formula; symmetry; system; experiment; theory; remark; result
NbO4Sc; I-4m2; -; NbO4Sc (monoclinic wolframite-type, P2/c): band gap 4.8 eV (powder, UV-vis diffuse reflectance); revTPSS; -; calculated electronic band gap 2.08 eV
D022 NbPd3; I4/mmm; -1.6% biaxial strain in the (100) plane; unstrained NbPd3 (I4/mmm): volume 14.90 Å³/atom (diffraction); r2SCAN meta-GGA; -; atomic volume 15.1 Å3/atom
In2S3; R-3c; -; In2S3 (β, I41/amd): smallest direct gap 2.03 eV (300 K, optical); PBE+D3(BJ); -; calculated minimum vertical band gap 0.816 eV
ErH2K; P-3m1; -; -; r2SCAN meta-GGA; -; "DOS near EF (about ±0.2 eV) 0.660 states/eV per atom; Fermi velocity averaged over the Fermi surface 1.489 10⁵ m/s; spin polarisation near the Fermi level -74.96 %; highest spin magnetic moment among all atomic sites 2.852 μ_B"
InTh2; I4/mcm; -; -; r2SCAN meta-GGA; -; calculated electronic band gap 0.00 eV
Ca3Al2N4; C2/c; -; -; MS2; -; calculated minimum vertical band gap 2.845 eV
C2HfSi; P6_3mc; +0.8% biaxial strain parallel to (0001); -; GGA-PBEsol; -; "hole conductivity effective mass (directional harmonic mean) 0.431 m_0; E(ε) − E(0) 1.364 meV atom⁻¹; average in-plane normal stress (+ tensile, − compressive) 2.111 GPa"
C2Ge2Si3Sn; Pm; +0.8% biaxial strain parallel to (010); -; GGA-PBEsol; -; atomic volume 16.6 Å3/atom
CNb; P6_3/mmc; -; CNb (Fm-3m): Poisson's ratio 0.22 (experiment of Brown et al. 1966); GGA-PBE; -; "elastic constant C13 176.8 GPa; elastic constant C33 548.9 GPa; elastic constant C44 84.73 GPa; Poisson's ratio νH in the Hill approximation 0.302; polycrystalline P-wave velocity 7.839 km/s; polycrystalline shear wave velocity 4.172 km/s"
C3N3Nb5Ti; Cm; -; -; GGA-PBE; -; "cell parameter a 13.65 Å; b 3.132 Å; lattice constant c 6.292 Å; density 7.492 g/cm³; mean nearest-neighbour distance 2.175 Å; β (conventional cell) 103.3 degrees"
O8ScSi2Ta; I-4m2; under biaxial strain of +1.5% in the (110) plane, other dimensions fixed; -; GGA-PBEsol; doubtful; hole conductivity effective mass (directional harmonic mean) 2.525 m_0
AlGa2InSe6; Cm; -; -; MACE-MPA-0+D3(BJ) (machine-learned potential); doubtful: it relaxed to a cell whose proportions differ from the given one's by over 8%; bulk modulus K 55 GPa
N5NbTi4; I4/m; +3% biaxial strain parallel to (001); -; PET-OMat-S (machine-learned potential); -; atomic volume 10.4 Å3/atom
AlGaIn4N6; P3m1; uniaxial strain ∥ [11-20]: +2%; -; HSE06@PBE; -; calculated minimum vertical band gap 1.292 eV
CuNiPt; P3m1; -; -; GGA-PBE; -; total magnetic moment per atom 0.20 Bohr magnetons per atom
TaMo5; Cmmm; +2% biaxial strain in the (001) plane; -; EAM (force field); -; atomic volume 16.3 Å3/atom
Pt3Ge3BC; Amm2; -; -; MACE-MPA-0 (machine-learned potential); -; frequency of the lowest Γ-point optical mode (negative values denote imaginary frequencies) -96.69 cm⁻¹
α-AlLiO2; R-3m; -; AlLiO2 (orthorhombic, Pna21): refractive index 1.604 (at 589 nm, least principal value); GGA-PBE; -; "frequency of the lowest Γ-point optical mode (negative values denote imaginary frequencies) 235.8 cm⁻¹; average high-frequency dielectric constant 3.096; mean long-wavelength refractive index 1.760; linear birefringence (e-ray index minus o-ray index) -0.057"
SnGeBi4Te8; C2/m; -; -; vdW-DF-C09; -; atomic volume 32.5 Å3/atom
Ni2SeTe; P-4m2; -; -; GGA-PBEsol; -; atomic volume 19.9 Å3/atom
Li3O6SbZn2; C2/m; -; -; DFT-LDA; -; E_f -2.03 eV/atom
Li2GaAlO4; C2/m; +2% biaxial strain in the (001) plane; -; GGA-PBE; -; "cell parameter a 9.992 Å; b 2.943 Å; lattice constant c 4.974 Å; density 4.041 g/cm³; mean nearest-neighbour distance 1.985 Å; minimum first-shell coordination distance d_min of Al 1.928 Å"
Cd3HgS3Se; Pm; uniaxial strain ∥ [001]: +1.5%; -; PBE+D3; -; effective mass of electrons 0.08 m_0
Ga2Al4NAs5; P3m1; -; -; PET-MAD-S 1.6 (machine-learned potential); -; atomic volume 20.8 Å3/atom